{"formula": "Fr2AsOF5", "sg": "I4mm, tetragonal", "case": "(1 0 0) slab, 6.4-Å-thick slab", "xc": "hybrid DFT (HSE06)", "calculated Eg [eV]": 5.21}
{"formula": "HfTaCN", "sg": "P3m1, trigonal", "case": "(11-20) slab, 7.7-Å-thick slab", "xc": "DFT (r2SCAN)", "density of electronic states g(E) within roughly 0.2 eV on either side of the Fermi level [states/eV per atom]": 0.447}
{"formula": "V7Co6", "case": "(10-11) film, about 8 Å thick, with Fe for the outermost Co", "xc": "BEEF-vdW", "remark": "doubtful: the cells may differ in a second way, such as a distortion that only some of them made, so their differences needn't come from the stated change", "density of electronic states g(E) within roughly 0.2 eV on either side of the Fermi level [states/eV per atom]": 1.388, "spin polarization P close to the Fermi level [%]": -5.14, "largest local spin magnetic moment μ_spin [Bohr magnetons]": 2.046}
{"formula": "ordered In0.4Ga0.6P0.2As0.8", "sg": "Imm2, orthorhombic", "xc": "HSEsol", "calculated Eg [eV]": 0.85}
{"formula": "ordered PbS0.2Se0.6Te0.2", "sg": "Cm, monoclinic", "xc": "mBEEF", "remark": "doubtful", "conduction-band effective mass [m_e]": 0.16}
{"formula": "HfZr12Zn3", "sg": "P4/mmm, tetragonal", "case": "neutral Zr monovacancy (VZr) (site 2 of 5), 32 atoms/cell", "xc": "DFT (PBEsol)", "density of electronic states g(E) within roughly 0.4 eV on either side of the Fermi level [states/eV per atom]": 1.052}
{"formula": "Zr3Ni4Si4", "sg": "Immm, orthorhombic", "xc": "BEEF-vdW", "density of electronic states g(E) within roughly 0.4 eV on either side of the Fermi level [states/eV per atom]": 0.422}
{"formula": "SrPd4Si4", "case": "(100)-oriented film, roughly 8 angstroms thick, using the ordered phase's crystallographic axes, outermost palladium atoms replaced by platinum", "xc": "optB86b-vdW", "calculated Eg [eV]": 0.00}
{"formula": "Ta3Mo3C4", "sg": "P4mm", "case": "neutral Ta vacancy (site 1 of 3), 40-atom cell", "xc": "optPBE-vdW", "density of electronic states g(E) within roughly 0.4 eV on either side of the Fermi level [states/eV per atom]": 0.473}
{"formula": "ordered PbSe0.4Te0.6", "sg": "R-3m, rhombohedral", "case": "(11-20) slab, 8.9-Å-thick slab", "xc": "MS1", "VBM depth below vacuum [eV]": 4.74}
{"formula": "SrScCuTe3", "sg": "Cmcm, orthorhombic", "case": "(1 1 0) slab, 12.1-Å-thick slab", "xc": "GAM", "remark": "doubtful: it includes the strain energy of another functional's geometry", "γ_surf [J m⁻²]": 0.29}
{"formula": "Nb8Mn", "sg": "I4/mmm, tetragonal", "case": "(1 0 0) slab, 9.7-Å-thick slab", "xc": "DFT (r2SCAN)", "vacuum work function [eV]": 3.70}
{"formula": "Ag2SnAsSe4", "sg": "P1, triclinic", "case": "neutral As monovacancy (VAs), 32 atoms/cell", "xc": "DFT (PBEsol)", "density of electronic states g(E) within roughly 0.4 eV on either side of the Fermi level [states/eV per atom]": 0.387}
{"formula": "Rb4ZnP2", "sg": "R-3m", "xc": "PET-MAD-S 1.6 (machine-learned potential)", "formation energy [eV atom⁻¹]": -0.50}
{"formula": "Y3Cu2Ga9", "sg": "C2/m, monoclinic", "case": "Sn at the Ga position (SnGa) (6-fold site), 1/18 substitution", "xc": "HISS", "density of electronic states g(E) within roughly 0.4 eV on either side of the Fermi level [states/eV per atom]": 0.256}
{"formula": "La2Pd6P", "sg": "R-3m, rhombohedral", "case": "(0001) slab, 17.0-Å-thick slab", "xc": "HISS", "remark": "doubtful: it includes the strain energy of another functional's geometry", "γ_surf [J m⁻²]": 0.92}
{"formula": "TaNiPdAu", "sg": "F222, orthorhombic", "xc": "hybrid DFT (HSE06)", "density of electronic states g(E) within roughly 0.4 eV on either side of the Fermi level [states/eV per atom]": 0.536, "polycrystalline shear modulus in the Voigt-Reuss-Hill approximation [GPa]": 56.42, "Hill-averaged Young's modulus [GPa]": 156.1, "mixing energy relative to TaPd2Au and TaNi2Au in the I4/mmm structure [meV atom⁻¹]": 36.76, "νH": 0.383, "polycrystalline longitudinal elastic wave velocity vl [km s⁻¹]": 4.421}
{"formula": "La2GeI2", "sg": "P-3m1, trigonal", "case": "ultrathin sheet, 1-layer-thick film", "xc": "HSE06+D3(BJ)", "conduction band minimum below the vacuum level [eV]": 4.42}
{"formula": "IrInO4", "sg": "I41md, tetragonal", "xc": "DFT (r2SCAN)", "density of electronic states g(E) within roughly 0.4 eV on either side of the Fermi level [states/eV per atom]": 0.537}
{"formula": "ordered Hf0.25Ti0.75Si", "sg": "Pmc21, orthorhombic", "case": "(1 1 0) slab, 8.3-Å-thick slab", "xc": "mBEEF", "vacuum work function [eV]": 3.82}
{"formula": "ordered MoGe0.75Si1.25", "sg": "P4mm, tetragonal", "case": "Ta at the Mo position (TaMo) (site 4 of 4), 1/16 substitution", "xc": "OFR2", "remark": "doubtful: it includes the strain energy of another functional's geometry", "ΔE_sub [eV]": 0.20}
{"formula": "AgIn3", "sg": "P-6m2, hexagonal", "case": "(11-20) slab, 9.7-Å-thick slab", "xc": "hybrid DFT (HSE06)", "remark": "doubtful: the cells may differ in a second way, such as a distortion that only some of them made, so their differences needn't come from the stated change", "vacuum work function [eV]": 3.94}
{"formula": "Ba5Sr2Au2", "sg": "P-3m1, trigonal", "case": "(11-20) slab, 6.7-Å-thick slab", "xc": "DFT (r2SCAN)", "γ_surf [J m⁻²]": 0.41}
{"formula": "CaIn2Ir4Sn4", "case": "(001)-oriented film, roughly 14 angstroms thick, using the ordered phase's crystallographic axes, outermost tin atoms replaced by silicon", "xc": "DFT (r2SCAN)", "density of electronic states g(E) within roughly 0.2 eV on either side of the Fermi level [states/eV per atom]": 0.431}
{"formula": "Sr2TiTaO6", "sg": "Fm-3m, cubic", "case": "neutral N interstitial (N_i), 30 atoms/cell", "xc": "DFT (PBEsol)", "density of electronic states g(E) within roughly 0.4 eV on either side of the Fermi level [states/eV per atom]": 0.300}
{"formula": "HfMoN2", "sg": "P-6m2, hexagonal", "xc": "DFT (PBEsol)", "lattice parameter a [Å]": 3.610, "lattice parameter c [Å]": 4.384}
{"formula": "Au4Si", "sg": "C2221, orthorhombic", "case": "Sn at the Si position (SnSi), 1/6 substitution", "xc": "hybrid DFT (HSE06)", "density of electronic states g(E) within roughly 0.4 eV on either side of the Fermi level [states/eV per atom]": 0.126}
{"formula": "Hf3Si2", "sg": "P4/mbm, tetragonal", "case": "Sb at the Si position (SbSi), 1/12 substitution", "xc": "DFT (PBEsol)", "density of electronic states g(E) within roughly 0.4 eV on either side of the Fermi level [states/eV per atom]": 0.640}
{"formula": "ordered Cd0.5Zn0.5S0.5Se0.5", "sg": "Pmn21, orthorhombic", "case": "(1 0 0) slab, 14.2-Å-thick slab", "xc": "HISS", "calculated Eg [eV]": 3.04, "measured": "Cd0.5Zn0.5S0.5Se0.5 (wurtzite, P63mc): band gap 2.43 eV (film, 300 K, optical transmission)"}
{"formula": "AgAuCl4", "sg": "C2/c, monoclinic", "xc": "r²SCAN+D3(BJ)", "conduction-band effective mass [m_e]": 1.11}
{"formula": "Pd3Ag7", "sg": "P-1, triclinic", "case": "Pt at the Ag position (PtAg) (site 3 of 4), 1/21 substitution", "xc": "r²SCAN-L", "density of electronic states g(E) within roughly 0.4 eV on either side of the Fermi level [states/eV per atom]": 0.308}
{"formula": "Pd3Cu5", "sg": "Cmmm, orthorhombic", "case": "neutral Cu monovacancy (VCu) (site 3 of 3), 32-atom host supercell, Pd-rich regime", "xc": "WC", "remark": "doubtful: it includes the strain energy of another functional's geometry", "defect formation energy [eV]": 1.46}